DFT results

* NbV3S4Se4 (space group P3m1): PBE+D3(BJ) total magnetic moment per atom 0.22 μB/atom
* TaVS2 (space group R-3m): SevenNet-l3i5 (machine-learned potential) (remark: doubtful: it relaxed to a cell whose proportions differ from the given one's by over 8%; without LO-TO splitting) highest phonon wavenumber at q = 0 (without LO–TO splitting) 270 cm-1
* Ti4CN (space group I-4m2), -2% uniaxial strain along [100]: DFT-PBEsol mean atomic volume 12.6 Å³/atom
* Ta3VO10 (space group Cm): DFT-HSE06 calculated smallest direct gap 2.067 eV
* HfO2 (space group P42/nmc): DFT-PBE formation enthalpy -3.44 eV/atom; vs measured: HfO2 (phase not stated): formation enthalpy = -1140 kJ/mol (293 K)
* Pb2TiSnO6 (space group P4/mmm): SevenNet-l3i5 (machine-learned potential) lowest zone-centre optic mode frequency (negative when imaginary) -203.0 cm-1
* cubic CoZrF6: DFT-r2SCAN cell parameter a 8.050 Å, crystal density 3.364 g/cm³, mean nearest-neighbour (NN) spacing 2.012 Å, distance from zirconium to the furthest atom in its first coordination sphere 2.013 Å; vs measured: a = 8.021 Å (ordered ReO3 type, cubic, 298 K)
* CdZn4O5 (space group Cm), +1.6% biaxial strain in the (001) plane: MACE-MPA-0 (machine-learned potential) energy difference ΔE with respect to the unstrained lattice 2.487 meV/atom, average of the two in-plane principal stresses (tension taken as positive) 1.890 GPa
* Ag3CdNiSe4 (space group P-43m): SCAN total magnetic moment per atom 0.13 μB/atom
* cubic perovskite CsSrF3: DFT-PBE (remark: without LO-TO splitting) highest phonon wavenumber at q = 0 (without LO–TO splitting) 318 cm-1
* Ga4TeSe2S (space group Cm), -1.2% biaxial strain in the (001) plane: rev-vdW-DF2 mean atomic volume 23.8 Å³/atom
* NbAs (space group I41md), +3% biaxial strain in the (100) plane, other dimensions held: HSE03 calculated electronic band gap 0.00 eV; vs measured: unstrained NbAs (I41md): band gap = 0 eV (metallic, no gap)
* Ge2Au2Te5 (space group P-3m1), P-3m1 order with 29% unlike pairs: DFT-r2SCAN near-Fermi-level density of states (DOS, window half-width ≈ 0.4 eV) 0.434 states/eV per atom
* Co2NiAl (space group Pmmm): r2SCAN+rVV10 total magnetic moment per atom 0.90 μB/atom
* CdSnGe2O7 (space group C2), -1.6% biaxial strain in the (001) plane: DFT (LDA) mean atomic volume 12.5 Å³/atom
* PdBi (space group P63/mmc): DFT-PBEsol mean atomic volume 22.1 Å³/atom; vs measured: volume = 22.04 Å³/atom (diffraction)
* cubic Na3SbSe4 (space group I-43m), +2% biaxial strain in the (001) plane, other dimensions held: DFT-PBEsol (remark: without LO-TO splitting) highest phonon wavenumber at q = 0 (without LO–TO splitting) 244 cm-1
* MgCdHfGeO6 (space group R3): DFT-r2SCAN mean atomic volume 11.0 Å³/atom
* Ga3V3N8 (space group P-6): DFT-PBEsol cell parameter a 8.137 Å, cell parameter along the c axis 3.136 Å, crystal density 4.378 g/cm³, mean nearest-neighbour (NN) spacing 1.790 Å
* MgCdO2 (space group P3m1): DFT-r2SCAN elastic tensor component C33 198.0 GPa, elastic tensor component C44 25.98 GPa, Poisson's ratio from the Hill-averaged bulk and shear moduli 0.374, longitudinal wave speed c_L in a polycrystal 5.505 km/s, polycrystalline transverse sound velocity 2.473 km/s, θ_D from elastic constants 344.6 K
* Fe3Co2Ni (space group Cmmm), +1.5% uniaxial strain along [100]: PET-OMat-S (machine-learned potential) mean atomic volume 11.5 Å³/atom
* VMoS2Te2 (space group P-6m2), on the lattice of WMoS2Te2: DFT-PBE near-Fermi-level density of states (DOS, window half-width ≈ 0.2 eV) 0.540 states/eV per atom, spin polarization ratio near the Fermi energy -41.83 %, largest on-site spin moment 0.808 Bohr magnetons
* Zr4C3N (space group R-3m), -1.5% biaxial strain in the (0001) plane: DFT-PBEsol mean atomic volume 12.2 Å³/atom
* ZnO (space group F-43m), -1.5% biaxial strain in the (111) plane: Tersoff (force field) (remark: without LO-TO splitting) highest phonon wavenumber at q = 0 (without LO–TO splitting) 677 cm-1; vs measured: unstrained ZnO (P63mc): highest zone-centre phonon = 551.7 cm⁻¹ (single crystal, 10 K, inelastic neutron scattering)